compound; symmetry; theory; remark; result; measured
orthorhombic RbKAs; Pmma; HSE; -; computed direct gap E_g^dir 0.09 eV; -
orthorhombic RbTlF4; Pbcm; HSE; -; "computed direct gap E_g^dir 4.64 eV; computed electronic band gap E_g with SOC included 4.52 eV; computed min. direct gap (incl. SOC) 4.62 eV"; -
Ra2MgB6O12; R-3; r²SCAN; -; "computed direct gap E_g^dir 6.03 eV; computed electronic band gap E_g with SOC included 5.74 eV"; -
monoclinic Ba3Ta2Se8; P2; HSE; -; "computed direct gap E_g^dir 1.21 eV; computed electronic band gap E_g with SOC included 0.96 eV; computed min. direct gap (incl. SOC) 1.16 eV"; -
half-Heusler LiCdAs; F-43m; GW (G0W0@r2SCAN); -; "computed direct gap E_g^dir 0.68 eV; quasiparticle weight at the valence band maximum 0.74; spectral weight of the quasiparticle peak at the CBM 0.76; computed electronic band gap E_g with SOC included 0.59 eV; computed min. direct gap (incl. SOC) 0.59 eV"; -
orthorhombic GeBr2 (germanium dibromide); Cmce; r2SCAN+rVV10; -; computed direct gap E_g^dir 2.47 eV; -
tetragonal Ce2PoO2; I4/mmm; HSE; -; computed direct gap E_g^dir 2.45 eV; -
CsUBr6; R-3m; HSE; -; computed direct gap E_g^dir 2.77 eV; -
monoclinic NaMn3Cl8; C2/m; HSE; -; computed direct gap E_g^dir 1.03 eV; -
AgScSnSe4; Imma; HSE; -; "computed direct gap E_g^dir 0.21 eV; computed electronic band gap E_g with SOC included 0.11 eV; computed min. direct gap (incl. SOC) 0.11 eV"; -
MgBe2Se3; Cc; HSE; -; "computed direct gap E_g^dir 3.85 eV; computed electronic band gap E_g with SOC included 3.43 eV; computed min. direct gap (incl. SOC) 3.84 eV"; -
orthorhombic BaThBr6; Pmma; HSE; -; "computed direct gap E_g^dir 4.01 eV; computed electronic band gap E_g with SOC included 3.87 eV; computed min. direct gap (incl. SOC) 3.87 eV"; -
trigonal NaSmMgCl6; P-31c; HSE; 4f levels left out; computed direct gap E_g^dir 6.24 eV; -
triclinic MoOCl4 (molybdenum(VI) tetrachloride oxide); P-1; HSE; -; "computed direct gap E_g^dir 2.40 eV; computed electronic band gap E_g with SOC included 2.35 eV"; -
tetragonal PdS (palladium(II) sulfide); P4_2/mmc; HSE; -; "computed direct gap E_g^dir 1.05 eV; computed electronic band gap E_g with SOC included 0.99 eV; computed min. direct gap (incl. SOC) 0.99 eV"; PdS (P42/m): band gap = 1.6 eV
rhombohedral LiSr3FeO6; R-3c; HSE; -; computed direct gap E_g^dir 2.81 eV; -
tetragonal AlAmO3; I4/mcm; HSE; -; computed direct gap E_g^dir 2.94 eV; -
orthorhombic Na2VAs2; Ibam; r²SCAN; -; computed direct gap E_g^dir 0.26 eV; -
rhombohedral Rb3VO3S; R3c; HSE; -; "computed direct gap E_g^dir 4.53 eV; computed electronic band gap E_g with SOC included 4.51 eV"; -
trigonal BaGe4O9 (barium tetragermanate); P321; HSE; -; "computed direct gap E_g^dir 5.20 eV; computed electronic band gap E_g with SOC included 5.20 eV"; -
β-platinum(IV) oxide; -; GW (G0W0@r2SCAN); -; "computed direct gap E_g^dir 1.68 eV; quasiparticle weight at the valence band maximum 0.72; spectral weight of the quasiparticle peak at the CBM 0.73; computed electronic band gap E_g with SOC included 1.46 eV; computed min. direct gap (incl. SOC) 1.66 eV"; PtO2 (P-3m1): band gap = 1.8 eV (nanostructure, quoted from Jin et al.)
triclinic C20H14ClNO4; P-1; HSE; -; "computed direct gap E_g^dir 3.41 eV; computed electronic band gap E_g with SOC included 3.37 eV"; -
CaLaF5; C2/c; HSE; -; "computed direct gap E_g^dir 9.03 eV; computed electronic band gap E_g with SOC included 8.99 eV"; -
monoclinic Tl2SbCl5; C2; HSE; -; "computed direct gap E_g^dir 3.07 eV; computed electronic band gap E_g with SOC included 2.95 eV; computed min. direct gap (incl. SOC) 3.01 eV"; -
trigonal RbAl(SO4)2 (rubidium aluminium sulfate); P-3m1; HSE; -; "computed direct gap E_g^dir 7.68 eV; computed electronic band gap E_g with SOC included 7.67 eV"; -
tetragonal HgCdGeSe4; I-4; HSE; -; "computed direct gap E_g^dir 1.60 eV; computed electronic band gap E_g with SOC included 1.46 eV; computed min. direct gap (incl. SOC) 1.46 eV"; -
monoclinic KAgYCl5; C2/c; HSE; -; "computed direct gap E_g^dir 5.01 eV; computed electronic band gap E_g with SOC included 4.98 eV"; -
monoclinic BaAlPaO5; C2/c; HSE; -; "computed direct gap E_g^dir 5.34 eV; computed electronic band gap E_g with SOC included 5.05 eV; computed min. direct gap (incl. SOC) 5.07 eV"; -
rhombohedral K2Sn(NH2)6; R-3; HSE; -; "computed direct gap E_g^dir 3.84 eV; computed electronic band gap E_g with SOC included 3.84 eV; computed min. direct gap (incl. SOC) 3.84 eV"; -
trigonal CsAgNiCl6; P312; HSE; -; computed direct gap E_g^dir 1.41 eV; -
triclinic BaCa2ZnF8; P-1; HSE; -; "computed direct gap E_g^dir 7.68 eV; computed electronic band gap E_g with SOC included 7.45 eV"; -
tetragonal CeHfTi2O8; I-4; r²SCAN; -; "computed direct gap E_g^dir 2.13 eV; computed electronic band gap E_g with SOC included 1.96 eV"; -